Q: What does PBEsol give for Ti4ZnCoN2 in Amm2 (+1.2% biaxial strain in the (010) plane)?
A: The cell volume per atom is 11.9 Å³ per atom.

Q: What does mBEEF give for CaIr2Zr2 in I4/mmm?
A: The cell volume per atom is 22.0 Å³ per atom.

In the lab, unstrained SiO2 (P3221) shows a volume of 12.57 Å³/atom (diffraction).
Task: estimate the LDA result for beta-cristobalite silicon dioxide in I-42d ((001) plane strained biaxially by -0.8%).
Answer: cell volume per atom 14.5 Å³ per atom

Task: estimate the r2SCAN+SOC result for Cs2PbBrI3 in Immm.
Answer: cell volume per atom 51.5 Å³ per atom

Q: What does HSE06+D3 give for H3OI in R3m?
A: The cell volume per atom is 17.3 Å³ per atom.

Task: estimate the PET-OMAD-S (machine-learned potential) result for AsRuSb in P2_1/c.
Answer: cell volume per atom 19.4 Å³ per atom

Q: What does PBEsol give for CrZrWN3 in P3m1?
A: The cell volume per atom is 10.0 Å³ per atom.

Experiment gives YNbO4 (C2/c) a volume of 12.36 Å³/atom (diffraction).
Q: What does r2SCAN give for monoclinic yttrium orthoniobate?
A: The cell volume per atom is 12.3 Å³ per atom.

Task: estimate the HSE06 result for FeNi4Pt in P2/m.
Answer: cell volume per atom 12.1 Å³ per atom

Task: estimate the HSE06 result for MoSi4Ti in C2/m.
Answer: cell volume per atom 13.6 Å³ per atom

Measurements on unstrained As2Te3 (C2/m) find a volume of 28.35 Å³/atom (300 K, diffraction).
Q: What does r2SCAN+D3(BJ) give for α-arsenic(III) telluride (-1.5% strain applied along the [001] axis)?
A: The cell volume per atom is 28.8 Å³ per atom.

Task: estimate the rVV10 result for GeSSe in Pmn21.
Answer: cell volume per atom 22.0 Å³ per atom